Calculated properties

O3-CoNaO2 in R-3m, No. 166
functional: PBE
lowest zone-center optical phonon frequency (negative if imaginary): 187.0 cm⁻¹

daubréelite (Cr2FeS4), -1.5% biaxial strain in the (001) plane, other dimensions held
functional: PBE
remark: not the ground state
mean distance to the closest neighbouring atom: 2.311 Å
minimum first-shell distance around S: 2.277 Å
d_max from S to its first coordination shell: 2.402 Å

omega-Ta
functional: PW91
remark: doubtful: it includes the strain energy of another functional's geometry
total energy with respect to the body-centered cubic phase: 224.0 meV per atom

ZnCdS2 in R3m, No. 160
functional: MACE-MPA-0+D3(BJ) (machine-learned potential)
average volume per atom: 22.2 Å^3/atom

In3PAs2 in Imm2
functional: GFN1-xTB (tight binding)
remark: without LO-TO splitting
top zone-centre optical mode: 326 cm⁻¹

Zn4MgO5 in Imm2, No. 44, +2.4% uniaxial strain along [010]
functional: LDA
calculated E_gap: 1.04 eV
experimental value: Mg0.2Zn0.8O (wurtzite, P63mc): band gap 3.58 eV (film, 300 K, UV-Vis transmittance and reflectance)

Ti4GeSi7 in C2, No. 5, +1% uniaxial strain along [001]
functional: r2SCAN
a-axis length: 8.541 Å
cell parameter along the b axis: 8.280 Å
c: 4.858 Å
volumetric mass density: 4.454 g/cm^3
mean distance to the closest neighbouring atom: 2.533 Å
minimum first-shell distance around Si: 2.500 Å

Pd2Ge in P63/mmc, on the lattice of Ni2Ge
functional: LDA
electronic density of states near the Fermi level (within about 0.2 eV): 0.362 states/eV per atom

HfTi3O8 in Cmmm, +4.5% biaxial strain in the (010) plane
functional: GFN1-xTB (tight binding)
average volume per atom: 10.4 Å^3/atom

GeSi3O8 in Cmmm
functional: r2SCAN+rVV10
harmonic mean of the directional hole effective masses: 1.250 m0

NbVS4, two-dimensional structure, +2% uniaxial strain along a shortest lattice vector, other dimensions held
functional: PBE
work function: 5.94 eV

Zr2CS2 in I4/mmm
functional: PBE+D3(BJ)
remark: without LO-TO splitting
top zone-centre optical mode: 522 cm⁻¹

CdCu3SnSiO8 in R3m
functional: PBEsol
a-axis length: 5.772 Å
c: 16.30 Å
volumetric mass density: 6.121 g/cm^3
mean distance to the closest neighbouring atom: 1.863 Å
minimum first-shell distance around Cu: 1.941 Å
d_max from Cu to its first coordination shell: 2.263 Å

Ta3Zr2N5 in I4/mmm, No. 139
functional: PBEsol
calculated E_gap: 0.00 eV

BiNaS2 in I4_1/amd, No. 141
functional: HSE06@PBE
calculated E_gap: 1.09 eV
experimental value: BiNaS2 (alloy, Fm-3m): band gap 1.4 eV (nanostructure, optical absorption)

L12 NiPt3 in Pm-3m
functional: MACE-MPA-0 (machine-learned potential)
bulk elastic modulus: 240 GPa